First-principles data

r²SCAN gives KSnP in P63mc a bulk modulus K of 32 GPa.

GGA-PBE predicts that NaP in P4/mmm has a bulk modulus K of 46 GPa.

PET-OMat-S+D3(BJ) (machine-learned potential) predicts that Sc2GaAlN4 (scandium gallium aluminum nitride) in P4/mmm has a bulk modulus K of 209 GPa.

LDA gives SiGe in P63/mmc a bulk modulus K of 84 GPa.

MACE-MPA-0 (machine-learned potential) predicts that BaPbNb2O6 in P4/mmm has a bulk modulus K of 167 GPa.

PET-MAD-S 1.6 (machine-learned potential) gives W5GeSi9 in Fmm2 a bulk modulus K of 199 GPa.

SevenNet-0 (machine-learned potential) gives Cd2Be2ZnTe5 (cadmium beryllium zinc telluride) in R3m a bulk modulus K of 44 GPa.

rVV10 gives monoclinic zinc tungstate a bulk modulus K of 145 GPa. Measurements on it find a bulk modulus of 145 GPa (wolframite).

LDA predicts that cristobalite-type boron arsenate has a bulk modulus K of 57 GPa. Experimentally, it has a bulk modulus of 49 GPa (powder, high-pressure X-ray diffraction).

GFN1-xTB (tight binding) gives diamond-cubic Ge in Fd-3m a bulk modulus K of 69 GPa. When it is measured, the bulk modulus is 77 GPa (diamond structure, single crystal).

rev-vdW-DF2 gives wurtzite boron phosphide a bulk modulus K of 165 GPa. In experiments on BP (F-43m), the bulk modulus is 173 GPa.

GGA-PBEsol gives rock-salt lead(II) selenide a bulk modulus K of 54 GPa. When PbSe (Fm-3m) is measured, the bulk modulus is 54.1 GPa (298 K).